Simulation summary

crystal, symmetry, case, method, remark, result, experimental value
Ba₅OSb₂Te, P4/mmm, -, MACE-MPA-0 (machine-learned potential), -, volume per atom 39 Å^3/atom, -
B5P2NSb2, R3m, -, PET-OMat-S (machine-learned potential), without LO-TO splitting, ω_max(Γ) 915 cm^-1, -
Cu₂FePt, I4̄m2, -, GGA-PBEsol, -, "DOS near EF (about ±0.2 eV) 0.769 states/eV per atom; average Fermi velocity 2.885 10⁵ m/s; spin polarization around the Fermi energy -62.20 %; largest single-site spin moment (m_max) 2.894 μ_B; E_MCA (positive: easy axis, negative: easy plane) 0.153 meV atom⁻¹; magnetocrystalline anisotropy energy density (positive for an easy axis) 1.973 MJ/m³", -
FeHO₃Sr₂, Immm, -, GGA-PBEsol, -, magnetization M 0.3 μB/atom, -
As₃Ga₆P₂Sb, Cm, +2% uniaxial strain along [001], r²SCAN, -, E_onset (α = 10 μm⁻¹) 1.605 eV; power reflection coefficient at 589 nm 41.82 %; n at 589 nm 4.182; extinction coefficient k at 589 nm 1.378; n at 193 nm 1.184; extinction coefficient k at 193 nm 2.553, -
GeHfMg₂O₆, R3, +3.6% uniaxial strain along [0001], WC, -, conduction-band effective mass 0.42 mₑ, -
C₅Ca₄FeNi₂, C2/m, +3% biaxial strain in the (001) plane, GGA-PBEsol, not the ground state, DOS near EF (about ±0.4 eV) 0.416 states/eV per atom; spin polarization around the Fermi energy -50.59 %; largest single-site spin moment (m_max) 1.874 μ_B; average in-plane stress (tensile positive) 2.840 GPa, -
AsCu₂KO₄, I222, -, HSE06, -, conduction-band effective mass 0.49 mₑ, -
Ni₄PtRuSi₆, Pmm2, -, HSEsol, -, DOS near EF (about ±0.4 eV) 0.161 states/eV per atom, -
PS, C2/m, -, N12, -, calculated energy gap 0.8 eV, -
TiCoGe, Pnma, -, N12, -, DOS near EF (about ±0.4 eV) 0.831 states/eV per atom, -
STa₆, P1̄, -, HSE06, -, volume per atom 17 Å^3/atom, volume = 17.26 Å³/atom (diffraction)
AgGaHg₂S₄, I4̄2m, -, LDA, -, elastic stiffness constant C33 84.42 GPa; elastic stiffness constant C44 22.32 GPa; polycrystalline Poisson's ratio ν (Hill average) 0.400; polycrystalline P-wave velocity 3.845 km s⁻¹; polycrystalline shear wave velocity 1.571 km s⁻¹; elastic-constant Debye temperature TD 187.0 K, -
Sr2ScInTe4, P2/m, -, PET-OMat-S (machine-learned potential), -, lowest zone-centre optic mode frequency (negative when imaginary) 39.33 cm^-1, -
BaLuCuFeO5, P4mm, +0.75% uniaxial strain along [110], HSE06, not the ground state, magnetization M 0.6 μB/atom, -
Ni3AgSn3, Cm, -, r2SCAN+rVV10, -, volume per atom 17 Å^3/atom, -
Ge₃Y, Cmcm, -, r²SCAN, -, volume per atom 21 Å^3/atom, -
BIr₄, R3̄m, -, PET-OMAD-S (machine-learned potential), -, elastic stiffness constant C44 60.31 GPa; polycrystalline Poisson's ratio ν (Hill average) 0.354; polycrystalline P-wave velocity 4.874 km s⁻¹; polycrystalline shear wave velocity 2.317 km s⁻¹; elastic-constant Debye temperature TD 329.8 K, -
ordered MgHfSb₀.₅As₀.₅, Cmcm, +1% biaxial strain in the (001) plane, HSE06, -, calculated energy gap 0.0 eV, -
GeMg₂Rh₄Zr, P4/mmm, -, GGA-PBEsol, -, DOS near EF (about ±0.2 eV) 0.270 states/eV per atom; G_Hill 68.71 GPa; E_VRH 182.1 GPa; elastic stiffness constant C11 262.7 GPa; elastic stiffness constant C12 107.4 GPa; elastic stiffness constant C13 150.2 GPa, -
Cd₃Ni₂Zr, P6/mmm, -, HSE06, -, calculated energy gap 0.0 eV, -
NO₂, P2₁/c, -, HSE06+D3(BJ), -, calculated energy gap 4.2 eV, -
ZrMnO4, P21/c, on the lattice of TiMnO4, optB88-vdW, -, magnetization M 0.0 μB/atom, -
LaP₂Pt₂Sr, P3̄m1, -1% biaxial strain in the (0001) plane, r²SCAN, -, unit cell dimension a 4.129 Å; lattice parameter c 8.675 Å; theoretical density 8.798 g cm⁻³; average nearest-neighbor distance 2.661 Å; shortest center-to-vertex distance in the Sr coordination polyhedron 3.260 Å; d_max from Sr to its first coordination shell 3.280 Å, -
CuO₈S₂Sc, C2/m, -, MACE-MPA-0 (machine-learned potential), doubtful: it relaxed to a cell whose proportions differ from the given one's by over 8%, ΔHf -1.9 eV atom⁻¹, -
Ca₃CdS₄, Pmmm, -, evGW0@r2SCAN, -, calculated lowest direct bandgap 3.875 eV; median optical transition energy 7.682 eV, -
MnAl2, P4/mmm, -, r²SCAN, -, theoretical density 3.705 g cm⁻³; average nearest-neighbor distance 2.521 Å; unit cell dimension a 4.284 Å; lattice parameter c 2.659 Å; Al-site bond length averaged over the 6 nearest neighbours 2.567 Å, -
CoCu₂Hf₂IrSc₂, P4̄m2, "+4.5% biaxial strain in the (100) plane, other dimensions held", PET-OMat-S (machine-learned potential), -, strain-induced change in total energy 56.89 meV atom⁻¹; average in-plane stress (tensile positive) 10.98 GPa, -
ordered Sn₀.₅Ge₀.₅, Amm2, -, r²SCAN, -, volume per atom 23 Å^3/atom, -
Ca₄ClFN₄, C2, -, SevenNet-l3i5 (machine-learned potential), without LO-TO splitting, ω_max(Γ) 1011 cm^-1, -
FScSe, C2/m, -, SevenNet-0+D3(BJ) (machine-learned potential), -, bulk elastic modulus 66 GPa, -
KOS₂V₂, P4/mmm, -, r²SCAN, -, bulk elastic modulus 61 GPa, -